DFT results

Q: What does r2SCAN give for In4AgPt2 in R-3m?
A: The average volume per atom is 22 Å³ per atom.

Task: estimate the r2SCAN+D3(BJ) result for ordered Hf0.5Ti0.5SeTe in P3m1 (remark: doubtful: the average over energy may be far from the value at the Fermi level itself, and can even change the other way).
Answer: mean density of states in a window of roughly ±0.4 eV centred on E_F 0.347 states/eV per atom

Task: estimate the MACE-MPA-0 (machine-learned potential) result for PX-phase lead titanium oxide (-3.6% axial strain in the [001] direction).
Answer: average volume per atom 15 Å³ per atom
Measurements on unstrained PbTiO3 (I4/m) find a volume of 14.65 Å³/atom (293 K, diffraction).

Q: What does PBEsol give for Cs4RuO4 in C2/m (remark: doubtful: the gap is so narrow that the bands may be inverted)?
A: The m_e* is 2.92 m_0.